Calculated properties

[PBE] CsGdZnTe3 [Cmcm]: formation energy = -1.13 eV per atom
[r2SCAN+D3] NiSO₄ [Cmcm, orthorhombic]: formation energy = -1.43 eV per atom; vs measured: formation enthalpy -873.2 kJ/mol (orthorhombic, 298 K)
[r2SCANh] calciotantite (CaTa₄O₁₁), based on the r2SCAN crystal structure: computed least direct gap = 4.99 eV; vs measured: band gap 4.5 eV (optical transmission)
[r2SCAN+rVV10, corrected for spin-orbit coupling] 1T-PtS2 [P-3m1]: formation energy = -0.45 eV per atom; vs measured: formation enthalpy -26.64 kcal/mol (298 K)
[r2SCAN0] pyrochlore Y₂Ti₂O₇: computed least direct gap = 5.67 eV
[revPBE] CoSb₃ [Im3̄, cubic]: computed least direct gap = 0.12 eV; vs measured: band gap 0.2 eV (skutterudite, approximate value)
[rVV10] BaMn₂Sb₂ [I4/mmm, tetragonal]: longitudinal speed of sound = 3.31 km/s, transverse speed of sound = 1.76 km/s, Debye temperature = 193 K; vs measured: Debye temperature 202 K (tetragonal ThCr2Si2-type, calorimetric, heat capacity)
[optB86b-vdW] α-Mg (remark: the same as without the splitting, since it has no polar mode): highest phonon at Γ with LO-TO splitting = 246 cm⁻¹
[CAM-B3LYP] Si, based on the r2SCAN crystal structure: computed band gap = 3.79 eV; vs measured: band gap 1.12 eV (diamond cubic, 300 K, absorptance spectroscopy with Tauc analysis)
[AM05] orthorhombic Cu₂ZnSiS₄: volume = 17.6 Å³ per atom; vs measured: volume 18.26 Å³/atom (296 K, diffraction)
[vdW-DF-cx] CaCu5-type LaNi₅: formation energy = -0.28 eV per atom; vs measured: formation enthalpy -158.9 kJ/mol (CaCu5 type)
[B3LYP] Rb₄Ge(P₂Se₆)₂ [Pca2₁, orthorhombic] (remark: it relaxed far from the starting structure): lattice constant a = 15.214 Å, lattice constant b = 7.974 Å, lattice constant c = 25.373 Å; vs measured: a = 14.188, b = 7.357, c = 24.291 Å (293 K, diffraction, on the paper's own axes)